crystal & space group & case & functional & result & measured \\
\hline
In$_4$Sc$_5$Ge & P4/mmm & - & r2SCAN & formation energy per atom -0.56 eV/atom & - \\
C7H9N & C2/c & at 6 GPa & rVV10 & average volume per atom 7.0 Å³ per atom & C7H9N (C2/c) at ambient pressure: volume = 9.41 Å³/atom (150 K, diffraction) \\
MoCs$_3$O$_3$F$_3$ & R3 & - & HSE06 & computed band gap E$_g$ 5.67 eV & - \\
Ba$_2$GeSe$_4$ & P2$_1$/m & biaxially strained by +3% in the (100) plane & PBEsol & computed band gap E$_g$ 1.38 eV & - \\